r²SCAN gives rhombohedral Ca₇HfB₆O₁₈ [R3̄, No. 148] a volume of 12.3 Å³/atom.
r²SCAN gives MnAl5 [C2/m] a volume of 15.2 Å³/atom.
In experiments on Ba2NiWO6 (Fm-3m), the volume is 13.12 Å³/atom (diffraction). r²SCAN gives double perovskite barium nickel tungstate a volume of 13.1 Å³/atom.
r²SCAN gives tetragonal Co₃Fe₂Mn [P4/mmm, No. 123] a volume of 11.5 Å³/atom.
r²SCAN predicts that Mn3Ga2Al2 [Cmmm] has a volume of 14.4 Å³/atom.
When GaNd (Cmcm) is measured, the volume is 26.04 Å³/atom (diffraction). r²SCAN gives CrB-type GaNd (no spin) a volume of 26.4 Å³/atom.
r²SCAN predicts that CoRh4Si2 [R-3m] has a volume of 13.5 Å³/atom.
r²SCAN+rVV10 gives monoclinic GaCoFe₃ [Cm, No. 8] a volume of 11.8 Å³/atom.
HSE gives AgCrO4 [P-1] a volume of 16.1 Å³/atom.
When B5H9 (I4mm) is measured, the volume is 9.85 Å³/atom (diffraction). r²SCAN gives tetragonal B₅H₉ (pentaborane) [I4mm, No. 107] a volume of 10.1 Å³/atom.
r²SCAN gives cubic Os₂Y₂Sr₃BaO₁₂ [Pn3̄, No. 201] a volume of 14.1 Å³/atom.
r²SCAN+U gives hexagonal Cr₉Ga₃SrO₁₉ [P6₃/mmc, No. 194] a volume of 10.3 Å³/atom.
r²SCAN gives trigonal IrRuNiBa₃O₉ [P3̄m1, No. 164] a volume of 13.5 Å³/atom.
Experimentally, NbO (Pm-3m) has a volume of 12.44 Å³/atom (diffraction). r²SCAN predicts that cubic NbO (niobium monoxide) [Pm3̄m, No. 221] has a volume of 12.5 Å³/atom.
r²SCAN+rVV10 predicts that SrCa2Sb2 [P-3m1] has a volume of 35.9 Å³/atom.
r²SCAN gives rhombohedral Y₂CTe [R3̄m, No. 166] a volume of 22.4 Å³/atom.
r²SCAN gives hexagonal Pd₂AcB [P6₂22, No. 180] a volume of 18.9 Å³/atom.
r²SCAN gives Mn3Co2RuAs3 [Amm2] a volume of 13.7 Å³/atom.
r²SCAN predicts that hexagonal Hf₄CN₃ [P6₃/mmc, No. 194] has a volume of 12.0 Å³/atom.
As measured, Na2O2 (P-62m) has a volume of 12.40 Å³/atom (diffraction). r²SCAN predicts that orthorhombic Na₂O₂ (sodium peroxide) [Immm, No. 71] has a volume of 12.9 Å³/atom.
r²SCAN gives cubic perovskite BaMoO3 [Pm-3m] a volume of 13.3 Å³/atom.
r²SCAN predicts that CoNi3Si4 [Pm] has a volume of 11.8 Å³/atom.
In experiments on CuAlO2 (P63/mmc), the volume is 9.99 Å³/atom (diffraction). r²SCAN+U predicts that 2H-CuAlO2 [P63/mmc] has a volume of 9.9 Å³/atom.
r²SCAN predicts that wurtzite-derived WZn₃N₄ has a volume of 12.2 Å³/atom.
r²SCAN predicts that BaIn2C2 [P-3m1] has a volume of 19.2 Å³/atom.
r²SCAN predicts that trigonal Cu₈ZrMg₃ [P3m1, No. 156] has a volume of 14.1 Å³/atom.
r²SCAN+U gives orthorhombic HfMn₂O₆ [Pbcn, No. 60] a volume of 9.8 Å³/atom.
r²SCAN gives hexagonal Mo₃RbS₃ [P6₃/m, No. 176] a volume of 22.7 Å³/atom.
r²SCAN predicts that triclinic LiH₃As₂O₇ [P1̄, No. 2] has a volume of 12.0 Å³/atom.
r²SCAN predicts that rhombohedral Ni₄YO₈ [R3̄m, No. 166] has a volume of 11.6 Å³/atom.
rev-vdW-DF2 predicts that AsTe2 [C2/m] has a volume of 29.0 Å³/atom.
r²SCAN predicts that rhombohedral V₂Ti₂C₃ [R3̄m, No. 166] has a volume of 10.5 Å³/atom.